TPSS gives Al5Hf (space group Cmmm) an energy of formation of -0.21 eV per atom.
PET-OMAD-S (machine-learned potential) gives In3Cu3SiSe8 (space group P-4) (remark: without LO-TO splitting) a top optical phonon of 407 cm⁻¹.
PBEsol predicts that Ag2Zn2Ca (space group I4/mmm) has a bulk modulus of 68 GPa.
HSE12s predicts that Sc2Ru3Ga (space group Cmmm) (on the lattice of Sc2Ru3Sn) has a density of states within about 0.2 eV of the Fermi level of 0.560 states/eV per atom.
PBEsol gives Ti2ZrHfAs2 (space group I4mm) (under an applied pressure of 5 GPa) a volume of 16.5 Å³ per atom.
HSE06 predicts that Fe2CoSn (space group F-43m) has a density of states within about 0.2 eV of the Fermi level of 0.530 states/eV per atom, a spin polarisation near the Fermi level of -60.33 % and a largest spin moment on one atom of 3.203 μB.
HSE06 predicts that W3Fe5 (space group P4/mmm) (at 4.5 GPa) has a net moment of 1.39 μB per atom.
r²SCAN predicts that MoNbN (space group P4/nmm) (+2% equibiaxial strain in (001), other strain components zero) has a density of states within about 0.2 eV of the Fermi level of 0.330 states/eV per atom, an energy relative to the unstrained cell of 22.40 meV/atom and a mean in-plane stress, positive in tension of 13.78 GPa.
r²SCAN gives Al2AgCuBr8 (space group C2) a mean electronic relative permittivity of 3.150 and a long-wavelength refractive index (mean over directions) of 1.775.
HSE06 predicts that AlLa2Si (space group Pmc21) has a calculated band gap of 0.00 eV.
r2SCAN+D3(BJ) gives LaBiO2Se (space group P21/m) a mean electronic relative permittivity of 6.500 and a long-wavelength refractive index (mean over directions) of 2.550.
r²SCAN predicts that SnZr4Ge (space group Imma) has a volume of 21.6 Å³ per atom.
DD-RSH-CAM predicts that Al2GaN3 (space group P4/nmm) ((110) plane strained biaxially by -1.2%) has a calculated band gap of 4.43 eV. In the lab, Al2GaN3 (alloy, P63mc) shows a band gap of 4.87 eV (film, optical transmittance and reflectance).
LAK gives MoTi2Mg (space group P4/mmm) a density of states within about 0.2 eV of the Fermi level of 0.916 states/eV per atom and a mean Fermi velocity of 2.708 10⁵ m/s.
LDA gives Ga4Mn (space group Im-3m) ((111) plane strained biaxially by -1%) a density of states within about 0.4 eV of the Fermi level of 0.371 states/eV per atom and a largest spin moment on one atom of 1.292 μB. Experiment gives Ga4Mn (Im-3m) an ordered moment of 0.8 μB (for Mn, at 1.5 K, by neutron powder diffraction, on a polycrystal).
PBEsol gives AlInSrTeSe3 (space group Aem2) a lowest optical phonon at the zone centre (negative if imaginary) of 44.55 cm⁻¹, a mean electronic relative permittivity of 7.223 and a long-wavelength refractive index (mean over directions) of 2.688.